Computed values

hexagonal Ga₂AlN₃ (P6₃mc) (-2% (101̄0) biaxial strain) was studied in DFT (PBEsol), where its cell volume per atom equals 10.8 Å3/atom. orthorhombic Ag₃Cu₂NiSb₂ (Amm2) was studied in DFT (PBEsol), where its cell volume per atom equals 16.3 Å3/atom. Within DFT (PBEsol), hexagonal Zr₃S (P6₃22) is found to have a cell volume per atom of 21.1 Å3/atom. Within PET-MAD-S 1.6 (machine-learned potential), orthorhombic TaSb₂VO₁₀ (Amm2) (+2.25% (010) biaxial strain) is found to have a cell volume per atom of 16.4 Å3/atom. rock-salt GeC (Fm3̄m) was studied in r2SCAN meta-GGA, where its cell volume per atom equals 10.3 Å3/atom. Ta2Nb3C2N3 (Amm2) (-1% biaxial strain in the (001) plane) was studied in DFT (PBE), where its cell volume per atom equals 11.0 Å3/atom. Within DFT (PBE), monoclinic Hf₄PtMg (C2/m) is found to have a cell volume per atom of 20.7 Å3/atom. Within DFT (PBEsol), monoclinic ordered Ge₀.₇₅Sn₀.₂₅ (C2/m) is found to have a cell volume per atom of 25.7 Å3/atom. vacancy-ordered double perovskite Rb₂PtI₆ (+3% (001) biaxial strain) was studied in DFT (PBEsol), where its cell volume per atom equals 39.1 Å3/atom. Experiment gives unstrained Rb2PtI6 (Fm-3m) a volume of 39.20 Å³/atom (diffraction). orthorhombic GaAl₂AsSb₂ (Imm2) was studied in DFT-LDA, where its cell volume per atom equals 26.1 Å3/atom. orthorhombic WVC₂ (Pmm2) (-1.5% (100) biaxial strain) was studied in DFT (PBE), where its cell volume per atom equals 9.7 Å3/atom. Within DFT (PBEsol), Ca3Pb (Pm-3m) (+0.8% uniaxial strain along [001]) is found to have a cell volume per atom of 31.2 Å3/atom. trigonal MoNb₂N₃ (P3̄m1) was studied in MACE-MPA-0 (machine-learned potential) (remark: doubtful: it relaxed to a cell whose proportions differ from the given one's by over 8%), where its cell volume per atom equals 10.9 Å3/atom. Within DFT (PBEsol), rhombohedral AlLaO₃ (R3̄c) is found to have a cell volume per atom of 10.8 Å3/atom. In experiments on it, the volume is 11.05 Å³/atom (diffraction). Within PET-OMat-S (machine-learned potential), orthorhombic ordered Zr₀.₅Ti₀.₅Si₂ (F222) is found to have a cell volume per atom of 15.5 Å3/atom. rhombohedral ordered Ga₀.₅Al₀.₅Sb (R3m) was studied in DFT (PBEsol), where its cell volume per atom equals 28.9 Å3/atom.